First-principles data

According to HSE06, Hg₄MgSeTe₄ (space group Imm2, #44) has a volume of 34 A^3/atom.
According to GFN1-xTB (tight binding), Mo₂S₃ (space group P2₁/m, #11) (+1% uniaxial strain along [010]) (remark: doubtful: it relaxed to a cell whose proportions differ from the given one's by over 8%) has a volume of 19 A^3/atom. Experimentally, unstrained Mo2S3 (P21/m) has a volume of 16.48 Å³/atom (diffraction).
According to PET-OMat-S (machine-learned potential), Co₃NbTe₄ (space group P-43m, #215) has a volume of 23 A^3/atom.
At the PBEsol level, ScAg5 (space group C2/m) (-1% biaxial strain in the (010) plane) shows a volume of 17 A^3/atom.
According to PET-OMat-S (machine-learned potential), Ba₃Fe₂Se₉Sr (space group P3m1, #156) (at 3 GPa) (remark: not the ground state) has a volume of 27 A^3/atom.
According to WC, Cs₂MgSnTe₄ (space group I-42m, #121) has a volume of 38 A^3/atom.
At the PBEsol level, Ag₃Co₁₂Pd (space group P-6m2, #187) shows a volume of 12 A^3/atom.
According to SCAN+rVV10, SrMgCr2O8 (space group I-4m2) has a volume of 13 A^3/atom.
According to HSE06, Al₂BaF₁₀Sr (space group C2, #5) has a volume of 16 A^3/atom.
At the PBEsol level, AlO₃Ti (space group Pnma, #62) shows a volume of 9 A^3/atom.
At the HSE06+D3 level, C₇H₇BrN₂S (space group P-1, #2) (at 2 GPa) shows a volume of 11 A^3/atom. In experiments on C7H7BrN2S (P-1) at ambient pressure, the volume is 11.90 Å³/atom (100 K, diffraction).
At the PBEsol level, Ti2SiGe (space group C2/m) shows a volume of 15 A^3/atom.
At the PBEsol level, Mn₃Ni₇PdPt (space group Pmmm, #47) (at 6 GPa) shows a volume of 11 A^3/atom.
According to MACE-MPA-0 (machine-learned potential), Ge₄NiPd₅ (space group Pm, #6) (-1.5% uniaxial strain along [100]) has a volume of 16 A^3/atom.
At the PBEsol level, Bi₂O₇Sr₂ (space group C2/m, #12) shows a volume of 19 A^3/atom.
According to LDA, BaAl2SnO6 (space group P4/mmm) (at 4 GPa) has a volume of 10 A^3/atom.
According to PBEsol, V5Ga4 (space group I4/mmm) (+1.5% biaxial strain in the (001) plane) has a volume of 14 A^3/atom.
At the PET-OMat-S (machine-learned potential) level, As₃PSi₄Ti₂V₂ (space group I4mm, #107) shows a volume of 15 A^3/atom.
At the PBEsol+D3(BJ) level, CClF₃ (space group Cmc2₁, #36) (at 4 GPa) shows a volume of 12 A^3/atom.
According to TPSSh, AlInS2 (space group R3m) has a volume of 20 A^3/atom.
According to SevenNet-0 (machine-learned potential), Ga₂Gd₉Zn (space group Cmmm, #65) has a volume of 29 A^3/atom.
According to PBEsol, CrNbO₆Sr₂ (space group C2/m, #12) (spins ferromagnetic) has a volume of 12 A^3/atom.
According to LDA+U, BrCs₂F₆Fe (space group I4/mmm, #139) (-1.2% uniaxial strain along [110]) has a volume of 18 A^3/atom.
According to r2SCAN, FeAu2In (space group Pmmm) (-1.5% uniaxial strain along [100]) has a volume of 17 A^3/atom.